La6As2Se3S (space group #5)
functional: HSEsol
calculated band-gap energy: 0.00 eV

Na2HgSnS3Te (space group #8)
functional: DFT (r2SCAN)
mean bond length between the Na site and its 4 nearest neighbours: 2.873 Å

ordered In0.8Al0.2N (space group #160), [1-100] axis strained uniaxially by -4.5%
functional: PET-OMat-S (machine-learned potential)
E(ε) − E(0): 14.98 meV/atom
uniaxial normal stress (compression negative): -6.813 GPa

BaMgGa (space group P4/nmm)
functional: HISS
calculated band-gap energy: 0.00 eV

LiAg2NbS4 (space group #111)
functional: PET-OMat-S (machine-learned potential)
E_form: -0.73 eV atom⁻¹

AuAsO4 (space group #15)
functional: DSH+SOC
calculated band-gap energy: 5.44 eV

SrRh2B2 (space group Fddd)
functional: hybrid DFT (HSE06)
calculated band-gap energy: 0.00 eV

CdHg2In3Sb3S3 (space group Cm)
functional: r2SCAN+rVV10
E_form: -0.31 eV atom⁻¹

K2TlTaSe4 (space group I-42m)
functional: DFT-PBEsol
calculated minimum direct band gap: 2.048 eV

Ga3Al3B2As8 (space group #160)
functional: hybrid DFT (HSE06)
calculated minimum direct band gap: 0.872 eV
hole effective mass mh* harmonically averaged over directions: 0.232 m_0

HfInSeS (space group R3m)
functional: MACE-MPA-0 (machine-learned potential)
remark: without LO-TO splitting
top zone-centre optical mode: 275 cm-1

Ti2AlN (space group #160)
functional: r2SCAN+rVV10
cell volume per atom: 13.0 Å³/atom

MgSO4 (space group Cmcm)
functional: DFT-PBEsol
cell volume per atom: 11.0 Å³/atom
expt.: volume = 10.96 Å³/atom (4 K, diffraction)

In2GaAlP4 (space group #82)
functional: SCAN
calculated minimum direct band gap: 1.839 eV

KNa2Ag3SbP (space group #160)
functional: DFT-PBEsol
cell volume per atom: 24.4 Å³/atom

Y2S (space group #129)
functional: SG4
cell volume per atom: 25.0 Å³/atom